Relaxed structures from a DFT study of Y on C's site in Si2CN4 (Aea2)

They can include metastable forms and reference structures, such as a clean host or a free molecule. Learned potentials proposed many of the starting structures, and made any amorphous part.

A periodic cell (C11N48Si24Y, charge +1), relaxed in r2SCAN with forces of up to 0.12 eV/Å left:
84
Lattice="10.9346 0 0 5.4673 -6.963 -7.2743 5.4673 6.963 -7.2743" pbc="T T T"
C 16.504 -0.032 -14.302
N 13.847 -1.243 -11.922
C 13.668 -0.054 -11.858
N 19.072 1.267 -11.926
C 19.148 0.073 -11.672
N 13.495 1.133 -11.729
N 19.27 -1.12 -11.616
Si 7.699 -4.161 -9.69
Si 13.167 -4.076 -9.695
Si 15.947 -2.812 -9.672
Si 11.54 2.834 -9.665
Si 8.779 4.157 -9.662
Si 14.249 4.175 -9.739
Si 10.413 -2.786 -9.646
Si 16.923 2.895 -9.647
C 16.409 0.048 -9.45
N 16.356 -1.165 -9.438
C 11.009 0.015 -9.376
N 11.214 1.203 -9.36
N 16.467 1.261 -9.426
N 10.8 -1.174 -9.33
N 17.098 -3.89 -8.943
N 11.643 -3.793 -8.939
N 8.885 -3.159 -8.932
N 14.386 -3.104 -8.947
N 7.552 3.157 -8.949
N 13.055 3.255 -8.921
N 10.301 3.787 -8.932
N 15.773 4.011 -8.94
Si 5.966 -4.496 -7.284
Si 11.502 -4.145 -7.268
Si 14.287 -2.744 -7.262
Si 7.642 2.822 -7.259
Si 10.44 4.096 -7.257
Si 15.974 4.655 -7.273
Si 8.672 -2.882 -7.247
Si 13.283 2.948 -7.242
N 15.987 6.381 -7.208
Y 14.172 -6.379 -6.972
N 11.515 -5.861 -7.007
N 13.999 -1.092 -6.966
C 8.063 -0.051 -6.989
C 13.875 0.118 -6.991
N 7.806 1.137 -6.994
N 13.76 1.325 -6.961
N 10.693 5.786 -6.991
N 5.36 -6.093 -6.95
N 8.303 -1.241 -6.931
N 7.509 -3.976 -6.54
N 13.039 -3.754 -6.521
N 10.233 -3.27 -6.523
N 15.743 -3.34 -6.52
N 11.725 3.225 -6.511
N 6.189 3.472 -6.523
N 8.96 3.666 -6.506
N 14.396 4.115 -6.521
Si 5.017 -2.818 -4.875
Si 10.411 -2.83 -4.866
Si 5.998 2.912 -4.89
Si 7.683 -4.226 -4.841
Si 13.174 -4.018 -4.801
N 5.401 -1.159 -4.753
C 5.49 0.05 -4.772
Si 11.528 2.822 -4.844
Si 8.78 4.099 -4.848
Si 14.24 4.22 -4.796
N 10.745 -1.188 -4.69
C 10.967 -0.002 -4.684
N 5.581 1.26 -4.749
N 11.18 1.184 -4.63
N 6.201 -3.774 -4.067
N 11.655 -3.74 -4.074
N 8.92 -3.232 -4.113
N 3.483 -3.101 -4.08
N 7.54 3.145 -4.098
N 13.039 3.203 -4.096
N 10.295 3.773 -4.081
N 4.816 3.867 -4.063
N 8.243 -1.134 -2.447
C 8.197 0.056 -2.344
C 2.79 -0.005 -2.156
N 2.681 1.193 -2.181
N 2.917 -1.202 -2.067
N 8.164 1.246 -2.017

A periodic cell (C11N48Si24Y, charge +1), relaxed in r2SCAN with forces of up to 0.37 eV/Å left:
84
Lattice="10.9346 0 0 5.4673 -6.963 -7.2743 5.4673 6.963 -7.2743" pbc="T T T"
C 16.374 0.012 -14.298
Y 11.091 -0.247 -12.208
N 13.876 -1.278 -11.869
N 19.67 -1.014 -11.885
C 13.742 -0.084 -11.852
C 19.134 0.096 -11.923
N 18.749 1.223 -11.885
N 13.304 1.055 -11.782
Si 7.67 -4.16 -9.733
Si 13.122 -4.149 -9.707
Si 15.912 -2.881 -9.685
Si 10.38 -2.832 -9.697
Si 11.487 2.857 -9.668
Si 16.892 2.861 -9.703
Si 8.735 4.15 -9.721
Si 14.203 4.172 -9.729
N 10.842 -1.169 -9.594
N 16.357 -1.227 -9.488
C 16.41 -0.011 -9.508
N 16.459 1.205 -9.502
C 10.94 0.024 -9.381
N 11.059 1.22 -9.327
N 17.058 -3.984 -8.964
N 11.598 -3.774 -8.963
N 14.349 -3.161 -8.982
N 8.849 -3.14 -8.97
N 7.518 3.154 -8.988
N 13.022 3.164 -8.968
N 10.266 3.828 -8.965
N 15.743 3.943 -8.977
Si 5.908 -4.613 -7.304
Si 11.417 -4.119 -7.282
Si 8.611 -2.874 -7.275
Si 14.244 -2.84 -7.292
Si 7.632 2.821 -7.304
Si 13.243 2.864 -7.283
Si 10.433 4.141 -7.277
Si 15.959 4.549 -7.333
N 11.072 -5.755 -7.007
N 8.151 -1.256 -6.986
N 14.06 -1.16 -7.012
C 7.994 -0.054 -7.027
C 13.861 0.037 -7.03
N 7.82 1.146 -7.02
N 13.676 1.236 -7.002
N 10.732 5.78 -6.962
N 5.666 6.169 -6.987
N 5.32 -6.249 -6.866
N 7.475 -4.009 -6.567
N 15.701 -3.442 -6.552
N 10.174 -3.156 -6.557
N 11.687 3.185 -6.558
N 6.168 3.395 -6.554
N 14.396 3.977 -6.585
N 12.927 -3.696 -6.547
N 8.931 3.686 -6.54
Si 7.648 -4.209 -4.872
Si 13.072 -4.046 -4.876
Si 4.95 -2.891 -4.927
Si 10.34 -2.781 -4.884
Si 5.977 2.822 -4.935
Si 11.528 2.818 -4.884
Si 8.774 4.009 -4.866
Si 14.231 4.226 -4.9
N 5.369 -1.239 -4.767
C 5.457 -0.03 -4.785
N 5.542 1.183 -4.768
C 10.944 0.018 -4.652
N 10.575 -1.13 -4.64
N 11.313 1.167 -4.618
N 6.123 -3.887 -4.106
N 11.587 -3.693 -4.108
N 3.435 -3.198 -4.125
N 8.855 -3.246 -4.124
N 7.495 3.13 -4.126
N 13.004 3.308 -4.119
N 10.271 3.713 -4.103
N 4.821 3.865 -4.137
N 8.243 -1.194 -2.26
C 2.794 0.007 -2.279
N 2.733 1.212 -2.309
N 2.88 -1.194 -2.209
C 8.137 0.006 -2.218
N 8.005 1.2 -2.127

A periodic cell (C11N48Si24Y, charge +1), relaxed in r2SCAN with forces of up to 0.38 eV/Å left:
84
Lattice="10.9346 0 0 5.4673 -6.963 -7.2743 5.4673 6.963 -7.2743" pbc="T T T"
C 16.433 -0.034 -14.281
Y 10.72 0.298 -12.199
N 14.057 -1.23 -11.88
C 13.645 -0.113 -11.922
N 13.096 0.992 -11.888
N 19.409 -1.092 -11.787
C 19.049 0.068 -11.838
N 19.029 1.279 -11.835
Si 7.664 -4.188 -9.713
Si 13.129 -4.164 -9.712
Si 10.377 -2.87 -9.654
Si 15.904 -2.876 -9.687
Si 11.487 2.819 -9.688
Si 16.895 2.862 -9.673
Si 8.747 4.145 -9.689
Si 14.197 4.14 -9.723
N 11.015 1.157 -9.596
N 16.328 -1.219 -9.491
C 16.387 -0.004 -9.49
N 16.445 1.212 -9.464
C 10.923 -0.037 -9.377
N 10.804 -1.232 -9.315
N 17.057 -3.955 -8.96
N 11.6 -3.842 -8.951
N 8.841 -3.174 -8.953
N 14.345 -3.174 -8.972
N 7.523 3.145 -8.973
N 13.016 3.125 -8.959
N 10.272 3.763 -8.95
N 15.747 3.972 -8.958
Si 5.91 -4.563 -7.319
Si 11.435 -4.164 -7.263
Si 8.626 -2.875 -7.267
Si 14.234 -2.84 -7.287
Si 7.625 2.831 -7.28
Si 13.254 2.854 -7.266
Si 10.451 4.099 -7.269
Si 15.957 4.603 -7.293
N 5.259 -6.177 -6.987
N 8.202 -1.245 -6.983
N 14.037 -1.168 -7.001
C 8.01 -0.047 -7.014
C 13.866 0.033 -7.017
N 7.803 1.149 -7
N 13.709 1.235 -6.984
N 10.802 5.734 -6.999
N 11.14 -5.802 -6.935
N 5.579 6.243 -6.838
N 7.471 -3.989 -6.575
N 14.391 3.989 -6.556
N 12.938 -3.713 -6.524
N 15.701 -3.409 -6.54
N 10.182 -3.207 -6.544
N 11.691 3.134 -6.543
N 6.166 3.439 -6.54
N 8.942 3.684 -6.53
Si 7.631 -4.243 -4.889
Si 4.957 -2.82 -4.924
Si 10.342 -2.847 -4.87
Si 11.521 2.759 -4.87
Si 5.977 2.891 -4.914
Si 8.794 4.038 -4.862
Si 14.204 4.184 -4.862
Si 13.11 -4.027 -4.849
N 5.402 -1.184 -4.77
C 5.478 0.03 -4.776
N 5.557 1.24 -4.748
N 10.56 -1.195 -4.601
C 10.918 -0.043 -4.635
N 11.274 1.11 -4.622
N 6.109 -3.867 -4.127
N 11.603 -3.748 -4.095
N 8.864 -3.334 -4.107
N 3.437 -3.114 -4.113
N 7.494 3.194 -4.113
N 13.008 3.214 -4.111
N 10.279 3.679 -4.093
N 4.798 3.889 -4.096
N 8.197 -1.232 -2.299
C 8.133 -0.026 -2.278
C 2.795 -0.02 -2.185
N 2.688 1.179 -2.24
N 8.041 1.175 -2.217
N 2.926 -1.214 -2.077

A periodic cell (C11N48Si24Y, charge +3), relaxed in r2SCAN:
84
Lattice="10.9346 0 0 5.4673 -6.963 -7.2743 5.4673 6.963 -7.2743" pbc="T T T"
C 16.314 0.088 -14.31
N 11.05 -0.081 -14.218
N 13.648 -1.203 -11.895
C 19.11 0.058 -11.882
N 13.548 1.2 -11.943
N 18.958 1.251 -11.908
N 19.253 -1.137 -11.793
C 13.622 0.011 -11.768
Si 7.639 -4.11 -9.731
Si 13.113 -4.132 -9.66
Si 10.372 -2.787 -9.692
Si 15.805 -2.759 -9.718
Si 11.429 2.824 -9.654
Si 16.875 2.822 -9.703
Si 8.673 4.085 -9.686
Si 14.161 4.203 -9.668
C 16.38 0.01 -9.459
N 16.436 1.21 -9.461
N 10.674 -1.167 -9.355
N 16.321 -1.198 -9.4
C 10.868 0.022 -9.388
N 11.066 1.211 -9.359
N 17.037 -3.784 -8.957
N 14.303 -3.077 -8.95
N 11.588 -3.759 -8.942
N 8.86 -3.218 -8.935
N 7.463 3.129 -8.928
N 12.943 3.222 -8.935
N 10.199 3.83 -8.936
N 15.685 3.816 -8.939
Si 11.474 -4.068 -7.267
Si 6.038 -3.716 -7.3
Si 8.748 -2.801 -7.276
Si 14.142 -2.698 -7.277
Si 7.6 2.759 -7.253
Si 13.084 2.908 -7.254
Si 15.84 4.083 -7.259
Si 10.325 4.217 -7.271
N 5.775 5.669 -7.088
N 11.221 -5.745 -6.979
N 8.234 -1.223 -6.999
N 13.929 -1.064 -6.985
C 8.183 -0.015 -6.998
C 13.655 0.113 -6.98
N 10.322 5.935 -7.031
Y 7.859 6.39 -7.009
N 8.125 1.19 -6.935
N 13.394 1.287 -6.908
N 7.507 -3.828 -6.515
N 12.954 -3.666 -6.51
N 10.216 -3.179 -6.5
N 15.658 -3.155 -6.484
N 6.077 3.067 -6.497
N 11.568 3.334 -6.508
N 8.741 3.912 -6.544
N 14.31 3.891 -6.516
Si 13.095 -4.098 -4.851
Si 11.421 2.872 -4.856
Si 7.637 -4.093 -4.792
Si 4.904 -2.805 -4.778
Si 10.375 -2.767 -4.828
Si 5.92 2.779 -4.802
Si 8.651 4.094 -4.808
Si 14.166 4.223 -4.831
N 10.729 -1.136 -4.612
C 10.879 0.06 -4.644
N 11.033 1.256 -4.616
N 5.365 -1.215 -4.544
C 5.432 -0.01 -4.53
N 5.494 1.19 -4.443
N 6.108 -3.826 -4.078
N 11.587 -3.743 -4.089
N 3.376 -3.137 -4.081
N 8.851 -3.135 -4.077
N 7.46 3.132 -4.078
N 12.938 3.224 -4.104
N 4.749 3.835 -4.096
N 10.186 3.834 -4.109
C 2.638 -0.025 -2.316
N 2.481 1.163 -2.225
N 2.748 -1.222 -2.069
N 8.345 -1.145 -2.099
C 8.217 0.053 -2.111
N 8.09 1.251 -2.053

A periodic cell (C23N96Si48Y, charge +3), relaxed in r2SCAN:
168
Lattice="0 -13.9259 0 0 0 -14.5487 10.9346 -6.963 -7.2743" pbc="T T T"
N 10.214 -17.133 -21.05
Si 7.651 -18.057 -19.406
Si 8.743 -9.747 -19.388
Si 10.388 -16.77 -19.344
N 10.873 -15.18 -19.161
C 8.226 -6.935 -19.16
N 8.049 -5.744 -19.156
N 8.414 -8.125 -19.097
N 7.528 -10.727 -18.658
N 10.266 -10.139 -18.664
N 8.871 -17.092 -18.644
Si 8.721 -16.725 -16.966
Si 7.702 -11.085 -16.986
Si 4.958 -9.767 -16.997
Si 10.425 -9.785 -16.979
Si 5.998 -4.142 -16.987
N 8.344 -15.103 -16.695
C 8.209 -13.905 -16.735
N 8.061 -12.709 -16.708
N 10.85 -8.174 -16.727
N 5.236 -8.14 -16.663
C 5.424 -6.948 -16.723
N 5.591 -5.755 -16.71
N 7.497 -17.693 -16.228
N 10.246 -17.091 -16.237
N 6.178 -10.723 -16.235
N 3.444 -10.196 -16.227
N 8.905 -10.106 -16.234
N 4.765 -3.16 -16.227
Si 7.652 -18.035 -14.554
Si 4.904 -16.711 -14.563
Si 10.403 -16.722 -14.559
Si 6.081 -11.05 -14.562
Si 0.61 -10.671 -14.596
Si 3.342 -9.787 -14.57
Si 8.771 -9.723 -14.56
Si 2.181 -4.217 -14.554
C 5.424 -13.867 -14.35
N 0.353 -1.333 -14.385
N 10.783 -15.108 -14.285
N 4.903 -14.987 -14.326
Y 2.439 -14.543 -14.317
C 10.918 -13.91 -14.296
N 5.788 -12.735 -14.318
N 2.856 -8.197 -14.296
N 8.391 -8.1 -14.305
C 2.789 -6.99 -14.303
C 8.166 -6.917 -14.302
N 2.718 -5.786 -14.249
N 7.927 -5.735 -14.235
N 0.173 -0.123 -14.212
N 6.137 -17.593 -13.795
N 8.879 -17.078 -13.816
N 2.077 -10.778 -13.808
N 7.555 -10.689 -13.794
N 4.804 -10.183 -13.791
N 10.275 -10.09 -13.807
N 0.664 -3.917 -13.791
N 3.318 -3.078 -13.826
Si 8.722 -16.712 -12.145
Si 2.202 -11.078 -12.092
Si 7.706 -11.068 -12.119
Si 4.962 -9.769 -12.114
Si 10.426 -9.754 -12.129
Si 0.503 -4.215 -12.094
Si 6.001 -4.113 -12.129
Si 3.241 -2.905 -12.08
N 2.62 -12.762 -12.021
N 2.765 -15.158 -11.922
N 8.355 -15.091 -11.858
C 8.219 -13.892 -11.895
N 8.072 -12.696 -11.875
N 5.272 -8.127 -11.919
C 0.017 -7.014 -11.853
C 5.443 -6.932 -11.943
N 5.596 -5.736 -11.928
C 2.718 -13.945 -11.81
N 10.838 -8.146 -11.818
N 0.114 -5.818 -11.773
N 7.507 -17.682 -11.385
N 10.244 -17.085 -11.402
N 0.68 -10.81 -11.377
N 6.179 -10.725 -11.375
N 3.436 -10.16 -11.374
N 8.911 -10.094 -11.37
N 2.037 -3.86 -11.368
N 4.764 -3.159 -11.38
Si 7.66 -18.057 -9.71
Si 4.926 -16.728 -9.688
Si 10.362 -16.712 -9.749
Si 0.523 -11.124 -9.672
Si 6.024 -11.088 -9.696
Si 3.272 -9.788 -9.685
Si 8.749 -9.742 -9.696
Si 2.202 -4.18 -9.668
N 5.274 -15.095 -9.477
C 0.024 -13.939 -9.453
C 5.476 -13.906 -9.48
N 2.874 -8.175 -9.456
N 10.853 -15.149 -9.376
N 0.156 -12.741 -9.409
N 5.662 -12.717 -9.443
N 8.439 -8.12 -9.379
C 2.741 -6.979 -9.444
C 8.245 -6.931 -9.44
N 2.608 -5.783 -9.38
N 8.063 -5.74 -9.441
N 6.149 -17.696 -8.959
N 8.879 -17.069 -8.96
N 2.055 -10.773 -8.962
N 4.791 -10.134 -8.957
N 10.27 -10.146 -8.953
N 0.682 -3.814 -8.956
N 3.405 -3.163 -8.964
N 7.534 -10.712 -8.95
Si 8.682 -16.704 -7.291
Si 2.208 -11.112 -7.277
Si 7.675 -11.071 -7.276
Si 10.41 -9.88 -7.276
Si 4.942 -9.766 -7.28
Si 0.522 -4.145 -7.274
Si 5.984 -4.138 -7.283
Si 3.252 -2.809 -7.282
N 2.865 -15.12 -7.005
N 8.444 -15.073 -6.991
C 2.72 -13.924 -7.025
C 8.26 -13.878 -7.027
N 2.574 -12.728 -6.979
N 8.099 -12.686 -7
N 5.308 -8.145 -7.009
C 5.471 -6.951 -7.036
N 5.638 -5.757 -7.001
N 0.114 -5.75 -6.967
N 7.497 -17.672 -6.53
N 0.684 -10.741 -6.543
N 6.162 -10.737 -6.531
N 3.424 -10.133 -6.539
N 8.891 -10.075 -6.528
N 2.05 -3.803 -6.544
N 4.774 -3.157 -6.54
Si 4.929 -16.728 -4.868
Si 0.522 -11.104 -4.878
Si 6.016 -11.101 -4.859
Si 3.276 -9.771 -4.871
Si 2.196 -4.171 -4.879
C 0.021 -13.911 -4.588
C 5.455 -13.914 -4.602
N 5.643 -12.724 -4.576
N 2.877 -8.169 -4.556
C 2.726 -6.974 -4.602
N 2.572 -5.78 -4.57
N 5.248 -15.102 -4.546
N 0.158 -12.713 -4.545
N 6.141 -17.694 -4.107
N 2.052 -10.759 -4.121
N 4.787 -10.137 -4.111
N 0.692 -3.792 -4.112
N 3.41 -3.191 -4.123
Si 2.217 -11.089 -2.471
Si 0.521 -4.17 -2.455
Si 3.258 -2.904 -2.465
C 2.694 -13.961 -2.328
N 2.529 -12.777 -2.168
C 0.019 -6.982 -2.174
N 0.136 -5.787 -2.163
N 2.81 -15.163 -2.128
N 0.682 -10.749 -1.699
N 2.042 -3.832 -1.675

A periodic cell (C11N48Si24Y, atomic moments summing to 0.7 μB), relaxed in r2SCAN with forces of up to 0.47 eV/Å left:
84
Lattice="10.9346 0 0 5.4673 -6.963 -7.2743 5.4673 6.963 -7.2743" pbc="T T T"
C 16.26 0.099 -14.309
N 19.376 -1.146 -11.971
C 19.153 0.036 -11.961
N 13.69 -1.121 -11.9
N 18.914 1.219 -11.885
C 13.689 0.093 -11.766
N 13.646 1.295 -11.752
Si 7.632 -4.069 -9.753
Si 13.11 -4.151 -9.68
Si 10.374 -2.83 -9.734
Si 15.843 -2.808 -9.675
Si 11.385 2.827 -9.689
Si 16.89 2.822 -9.716
Si 8.657 4.161 -9.711
Si 14.153 4.149 -9.643
N 10.743 -1.189 -9.528
C 10.845 0.013 -9.507
C 16.408 -0.006 -9.469
N 16.627 1.175 -9.501
N 16.193 -1.188 -9.386
N 10.945 1.215 -9.429
N 17.074 -3.782 -8.969
N 14.321 -3.165 -8.953
N 12.902 3.16 -8.952
N 10.176 3.854 -8.953
N 11.591 -3.767 -8.945
N 8.873 -3.189 -8.946
N 7.455 3.204 -8.932
N 15.647 3.699 -8.936
Si 6.015 -4.234 -7.267
Si 11.448 -4.061 -7.265
Si 8.712 -2.778 -7.28
Si 14.203 -2.812 -7.275
Si 7.628 2.762 -7.267
Si 13.014 2.796 -7.276
Si 10.281 4.228 -7.278
Si 15.844 3.984 -7.23
N 8.356 -1.144 -7.095
C 8.341 0.054 -7.105
N 8.361 1.262 -7.064
N 6.096 -5.851 -7.01
N 11.113 -5.711 -6.975
N 13.923 -1.163 -7
C 13.558 -0.013 -7.027
N 13.182 1.135 -6.998
N 10.372 5.919 -7.034
Y 7.323 6.403 -7.001
N 5.566 5.395 -6.712
N 7.504 -3.674 -6.484
N 12.95 -3.726 -6.516
N 15.682 -3.261 -6.534
N 10.227 -3.11 -6.514
N 6.073 2.821 -6.54
N 11.522 3.312 -6.53
N 14.285 3.663 -6.535
N 8.733 3.906 -6.525
Si 13.091 -4.118 -4.85
Si 4.907 -2.858 -4.879
Si 11.398 2.925 -4.856
Si 14.199 4.165 -4.903
Si 7.651 -4.048 -4.827
Si 10.365 -2.73 -4.832
Si 5.965 2.71 -4.825
Si 8.646 4.178 -4.813
N 5.305 -1.235 -4.663
N 10.77 -1.104 -4.593
C 10.895 0.098 -4.619
N 11.029 1.296 -4.587
C 5.494 -0.056 -4.526
N 5.688 1.119 -4.317
N 6.115 -3.797 -4.086
N 11.576 -3.728 -4.104
N 3.38 -3.148 -4.102
N 8.845 -3.06 -4.07
N 7.466 3.185 -4.083
N 12.905 3.313 -4.126
N 4.729 3.695 -4.11
N 10.176 3.876 -4.099
N 2.65 1.228 -2.48
C 2.708 0.04 -2.366
N 2.731 -1.159 -2.082
C 8.187 -0.001 -2.104
N 8.042 1.196 -2.142
N 8.317 -1.198 -2.01

A periodic cell (C11N48Si24Y, atomic moments summing to 0.7 μB), relaxed in r2SCAN with forces of up to 0.21 eV/Å left:
84
Lattice="10.9346 0 0 5.4673 -6.963 -7.2743 5.4673 6.963 -7.2743" pbc="T T T"
C 16.442 -0.06 -14.292
C 13.629 0.009 -11.901
N 13.485 1.203 -11.886
N 13.794 -1.185 -11.841
N 19.242 -1.219 -11.757
C 19.109 -0.019 -11.816
N 18.942 1.174 -11.791
Si 13.139 -4.14 -9.678
Si 10.393 -2.879 -9.671
Si 15.836 -2.777 -9.674
Si 11.444 2.763 -9.691
Si 16.934 2.823 -9.692
Si 8.748 4.128 -9.666
Si 14.161 4.058 -9.701
Si 7.604 -4.164 -9.648
N 11.131 1.119 -9.462
N 10.734 -1.257 -9.358
N 16.132 -1.153 -9.397
C 10.931 -0.069 -9.443
C 16.409 0.017 -9.441
N 16.691 1.184 -9.422
N 15.644 3.677 -8.953
N 11.616 -3.864 -8.931
N 17.042 -3.737 -8.92
N 8.891 -3.295 -8.921
N 14.334 -3.173 -8.916
N 7.482 3.25 -8.918
N 12.939 3.154 -8.913
N 10.229 3.701 -8.907
N 16.465 5.697 -7.569
Si 8.727 -2.832 -7.265
Si 7.647 2.832 -7.25
Si 15.894 4.157 -7.284
Si 11.477 -4.192 -7.242
Si 5.888 -4.055 -7.16
Si 14.157 -2.761 -7.241
Si 13.151 2.82 -7.23
Si 10.405 4.085 -7.241
N 8.448 -1.174 -7.107
N 13.525 -1.192 -7.081
C 8.249 0.015 -7.102
N 11.112 -5.824 -6.978
C 13.574 0.012 -7.046
N 8.067 1.206 -7.048
N 10.847 5.704 -7.012
N 5.281 -5.543 -6.865
N 13.604 1.216 -6.949
N 12.995 -3.817 -6.502
N 7.468 -3.689 -6.5
N 10.243 -3.221 -6.516
N 15.707 -2.853 -6.499
N 6.127 3.119 -6.491
N 11.607 3.096 -6.478
N 8.879 3.784 -6.496
N 14.347 3.831 -6.499
Si 7.615 -4.143 -4.865
Si 13.147 -4.166 -4.827
Si 10.38 -2.862 -4.847
Si 4.918 -2.75 -4.796
Si 5.992 2.81 -4.819
Si 11.445 2.802 -4.793
Si 14.187 4.139 -4.814
Si 8.717 4.164 -4.829
N 10.732 -1.197 -4.629
C 10.873 -0.005 -4.569
N 5.65 1.199 -4.453
C 5.47 0.009 -4.426
N 10.99 1.193 -4.364
N 5.301 -1.177 -4.3
N 6.126 -3.772 -4.075
N 11.621 -3.779 -4.091
N 3.402 -3.168 -4.07
N 8.863 -3.201 -4.102
N 12.982 3.115 -4.067
N 7.514 3.176 -4.074
N 4.772 3.778 -4.077
N 10.238 3.813 -4.079
N 8.321 -1.226 -2.219
C 8.143 -0.038 -2.25
N 8.191 1.183 -2.165
N 3.09 -1.149 -2.142
C 2.671 -0.03 -2.129
N 2.162 1.087 -2.059
Y 10.668 0.541 -1.392

A periodic cell (C11N48Si24Y, atomic moments summing to 0.7 μB), relaxed in r2SCAN with forces of up to 0.35 eV/Å left:
84
Lattice="10.9346 0 0 5.4673 -6.963 -7.2743 5.4673 6.963 -7.2743" pbc="T T T"
C 16.425 -0.002 -14.342
N 19.016 1.136 -12.029
N 13.779 -1.195 -11.893
C 13.653 0.005 -11.919
N 13.529 1.203 -11.872
C 19.149 -0.02 -11.591
N 19.348 -1.172 -11.352
Si 7.754 -4.02 -9.789
Si 11.445 2.822 -9.786
Si 13.203 -4.135 -9.721
Si 10.484 -2.789 -9.746
Si 15.934 -2.754 -9.73
N 10.909 1.223 -9.656
Si 16.954 2.901 -9.702
Si 14.185 4.077 -9.733
Si 8.761 4.223 -9.746
C 10.942 0.017 -9.575
N 16.159 -1.098 -9.454
C 16.384 0.084 -9.469
N 10.963 -1.184 -9.448
N 16.596 1.274 -9.428
N 11.69 -3.791 -8.977
N 17.19 -3.668 -9.004
N 14.426 -3.189 -8.974
N 8.985 -3.118 -8.973
N 12.973 3.097 -9
N 7.539 3.265 -8.986
N 10.276 3.832 -9.001
N 15.709 3.864 -8.95
N 12.874 0.873 -7.376
Si 6.071 -4.154 -7.338
Si 11.512 -4.141 -7.305
Si 14.265 -2.853 -7.296
Si 8.802 -2.772 -7.308
Si 13.034 2.559 -7.345
Si 7.693 2.875 -7.318
Si 10.428 4.138 -7.317
C 13.345 -0.21 -7.156
Si 15.685 3.925 -7.209
N 5.467 -5.688 -7.051
C 8.256 0.045 -7.082
N 8.063 1.235 -7.11
N 11.134 -5.77 -7.037
N 8.445 -1.146 -6.995
N 10.843 5.764 -7.033
Y 14.519 -6.529 -6.947
N 13.761 -1.31 -6.888
N 13.093 -3.947 -6.578
N 7.599 -3.773 -6.576
N 10.336 -3.134 -6.55
N 15.793 -3.113 -6.578
N 11.622 3.172 -6.568
N 8.915 3.825 -6.56
N 14.391 3.046 -6.484
N 6.204 3.249 -6.545
N 15.088 5.316 -6.381
Si 14.366 4.235 -5.033
Si 7.707 -4.137 -4.905
Si 4.969 -2.788 -4.899
Si 10.448 -2.763 -4.871
Si 6.077 2.825 -4.874
Si 11.542 2.892 -4.869
Si 8.78 4.168 -4.879
Si 13.17 -4.159 -4.847
N 5.256 -1.164 -4.563
N 10.783 -1.134 -4.569
C 5.511 0.01 -4.638
C 10.98 0.062 -4.597
N 5.78 1.182 -4.64
N 11.166 1.252 -4.557
N 6.202 -3.728 -4.16
N 13.045 3.318 -4.177
N 11.662 -3.746 -4.119
N 3.46 -3.193 -4.134
N 8.938 -3.182 -4.133
N 7.61 3.138 -4.121
N 4.864 3.764 -4.12
N 10.306 3.865 -4.136
N 8.245 -1.223 -2.27
C 8.16 -0.027 -2.266
C 2.789 0.092 -2.291
N 2.651 1.288 -2.289
N 2.934 -1.11 -2.245
N 8.133 1.176 -2.011

A periodic cell (C11N48Si24Y, charge +2, atomic moments summing to 0.6 μB), relaxed in r2SCAN with forces of up to 0.22 eV/Å left:
84
Lattice="10.9346 0 0 5.4673 -6.963 -7.2743 5.4673 6.963 -7.2743" pbc="T T T"
C 16.466 -0.053 -14.332
N 13.823 -1.263 -11.967
N 19.11 1.255 -11.973
C 13.673 -0.072 -11.883
N 19.271 -1.134 -11.689
C 19.169 0.06 -11.704
N 13.519 1.118 -11.746
Si 14.248 4.163 -9.764
Si 7.689 -4.198 -9.715
Si 13.153 -4.069 -9.719
Si 10.396 -2.797 -9.666
Si 15.935 -2.82 -9.699
Si 11.541 2.809 -9.681
Si 16.93 2.862 -9.677
Si 8.775 4.134 -9.681
C 16.405 0.029 -9.461
N 10.749 -1.181 -9.35
N 16.373 -1.186 -9.445
C 10.995 0.001 -9.384
N 11.237 1.182 -9.359
N 16.441 1.244 -9.439
N 17.076 -3.928 -8.963
N 11.633 -3.792 -8.956
N 8.873 -3.199 -8.952
N 14.379 -3.112 -8.964
N 7.552 3.12 -8.972
N 10.3 3.765 -8.955
N 15.784 4.006 -8.965
N 13.059 3.247 -8.941
Si 5.981 -4.463 -7.309
Si 11.493 -4.159 -7.289
Si 8.671 -2.904 -7.269
Si 14.283 -2.758 -7.28
Si 7.648 2.78 -7.283
Si 13.273 2.918 -7.265
Si 10.426 4.067 -7.28
Si 15.973 4.536 -7.298
N 16.214 -6.171 -7.16
N 15.927 6.411 -7.161
Y 14.005 -6.41 -7.018
N 11.502 -5.887 -7.042
N 13.997 -1.115 -6.964
C 8.048 -0.086 -7.002
C 13.866 0.095 -6.996
N 7.791 1.101 -7.008
N 13.746 1.302 -6.973
N 10.655 5.768 -7.016
N 8.285 -1.276 -6.942
N 7.508 -4.011 -6.554
N 13.046 -3.792 -6.551
N 15.739 -3.381 -6.534
N 10.227 -3.29 -6.544
N 11.726 3.224 -6.532
N 6.188 3.432 -6.541
N 8.951 3.635 -6.528
N 14.402 4.096 -6.543
Si 5.018 -2.835 -4.887
Si 10.413 -2.841 -4.89
Si 11.512 2.806 -4.868
Si 5.992 2.878 -4.899
Si 8.771 4.08 -4.874
Si 7.691 -4.246 -4.848
Si 13.174 -4.032 -4.822
N 5.418 -1.186 -4.776
C 5.491 0.024 -4.79
N 5.568 1.234 -4.765
Si 14.234 4.186 -4.81
N 10.769 -1.207 -4.717
C 10.966 -0.017 -4.713
N 11.155 1.173 -4.657
N 6.197 -3.812 -4.089
N 11.652 -3.766 -4.1
N 8.917 -3.231 -4.135
N 3.48 -3.112 -4.103
N 7.527 3.137 -4.118
N 13.024 3.183 -4.116
N 4.811 3.847 -4.084
N 10.286 3.765 -4.104
N 8.276 -1.136 -2.412
C 8.197 0.057 -2.376
C 2.772 -0.04 -2.169
N 2.653 1.157 -2.208
N 2.899 -1.235 -2.056
N 8.139 1.246 -2.052
